Calculated properties

* hexagonal close-packed Tl: r2SCAN+rVV10 atomization energy per atom 2.35 eV/atom [observed: cohesive energy = 182.2 kJ/mol (atomisation enthalpy at 298 K)]
* filled skutterudite PrFe$_4$P$_{12}$: rVV10 compression modulus 141 GPa
* Sr$_2$Co$_2$O$_5$ [Ima2]: optB86b-vdW heat of formation -1.99 eV/atom
* YRh$_2$ [Fd$\bar{3}$m]: hybrid DFT (HSE06) heat of formation -0.85 eV/atom [observed: formation enthalpy = -196.2 kJ/mol, or -0.6778 eV/atom (powder, direct synthesis calorimetry at 1473 K)]
* cubic perovskite TlMnCl$_3$ [Pm$\bar{3}$m]: AM05 Mn spin magnetic moment m$_s$ 4.19 μB [observed: TlMnCl3 (phase not stated): ordered moment = 4.7 μB (for Mn, 77 K)]
* antifluorite Na$_2$Se [Fm$\bar{3}$m]: AM05 mean atomic volume 26.5 Å³ per atom [observed: volume = 26.31 Å³/atom (diffraction)]
* perovskite RbMnF$_3$: r2SCAN0 heat of formation -3.19 eV/atom
* α-Na$_2$B$_4$O$_7$: DFT (PBE) mean atomic volume 11.9 Å³ per atom [observed: volume = 10.13 Å³/atom (diffraction)]
* cubic perovskite RbCoF$_3$: vdW-DF3-opt2 unit-cell parameter a 4.111 Å [observed: a = 4.141 Å (cubic perovskite, 298 K)]
* CoFe$_2$O$_4$ [Imma]: PBE+U (remark: in the model cell's axes, which needn't be the real crystal's) C11 273 GPa, C12 107 GPa, C13 134 GPa, C33 235 GPa, C44 72.0 GPa, C66 49.5 GPa
* wurtzite InN [P63mc]: LAK compression modulus 134 GPa [observed: bulk modulus = 125 GPa (wurtzite, X-ray diffraction)]
* Ti4O7 [P-1]: DFT (PBE) heat of formation -2.98 eV/atom [observed: formation enthalpy = -3389.6 kJ/mol (298 K)]
* LaOs4Sb12 [Im-3]: DFT (PBE) unit-cell parameter a 9.427 Å [observed: a = 9.303 Å (X-ray diffraction)]
* half-Heusler LiCdP [F$\bar{4}$3m]: PBE0 mean atomic volume 18.8 Å³ per atom
* AgTaO3 [R3c]: LAK unit-cell parameter a 5.590 Å, c-axis lattice parameter 13.833 Å [observed: a = 5.528, c = 13.716 Å (trigonal)]
* α-Na$_3$AlF$_6$: DFT (PBEsol) ε$_{inf}$ 1.91
* CeCo3B2 [P6/mmm]: DFT-LDA mean atomic volume 10.4 Å³ per atom [observed: volume = 11.23 Å³/atom (diffraction)]
* EuIG (Eu$_3$Fe$_5$O$_{12}$): DFT (PBEsol) Eu spin magnetic moment m$_s$ 6.13 μB, Fe spin magnetic moment m$_s$ 3.13 μB
* orthorhombic YbFeO$_3$: hybrid DFT (HSE06) unit-cell parameter a 5.549 Å, lattice constant b 7.589 Å, c-axis lattice parameter 5.228 Å [observed: a = 5.557, b = 7.57, c = 5.231 Å (powder XRD, on the paper's own axes)]
* YAG (Y3Al5O12) [Ia-3d]: PET-MAD, Reuss's bound at 300 K, on a structure that the potential relaxed and DFT didn't compression modulus 172 GPa [observed: bulk modulus = 180.3 GPa (garnet)]
* K2Mg(CO3)2 [R-3m]: PBE0 unit-cell parameter a 5.152 Å, c-axis lattice parameter 17.594 Å [observed: a = 5.154, c = 17.288 Å (single crystal, synchrotron single-crystal XRD)]
* Cs2NaBiCl6 [Fm-3m]: DFT (PBE) computed lowest direct bandgap 3.86 eV
* 2H-SnS$_2$ [P$\bar{3}$m1]: PBE+D3 total (electronic + ionic) dielectric constant 15.4 [observed: static permittivity = 17.8 (in the basal plane)]
* zinc-blende InSb [F-43m]: HSEsol mean atomic volume 33.9 Å³ per atom [observed: volume = 34.12 Å³/atom (diffraction)]
* γ-Ge3N4 [Fd-3m]: PBEsol, at 300 K with vibrations, on the crystal relaxed again in that mean atomic volume 10.1 Å³ per atom
* L21 Ru$_2$VGe: r2SCAN+D4 mean atomic volume 13.3 Å³ per atom
* rocksalt InTe: DFT (r2SCAN) heat of formation -0.39 eV/atom [observed: InTe (I4/mcm): formation enthalpy = -71.2 kJ/mol (298.15 K, direct synthesis in a calorimetric bomb)]
* B20 MnSi [P213]: BEEF-vdW Mn spin magnetic moment m$_s$ 1.03 μB [observed: ordered moment = 0.4 μB (B20, for Mn, approximate, low-temperature helical phase)]
* xenotime YPO$_4$ [I4$_1$/amd]: rVV10 unit-cell parameter a 6.944 Å, c-axis lattice parameter 6.101 Å [observed: a = 6.895, c = 6.028 Å (xenotime)]
* CaB$_6$ [Pm$\bar{3}$m]: RPBE orientation-averaged shear modulus G 82.8 GPa, tensile modulus (isotropic) 208 GPa, isotropic Poisson's ratio 0.257, C11 416 GPa, C12 6.4 GPa, C13 6.4 GPa [observed: Young's modulus = 452 GPa (CaB6 type)]
* BaSrTi2O6 [Fm-3m]: BEEF-vdW unit-cell parameter a 7.987 Å
* wurtzite BeO [P63mc]: r2SCANh ε$_{inf}$ 2.90 [observed: electronic permittivity = 3 (wurtzite)]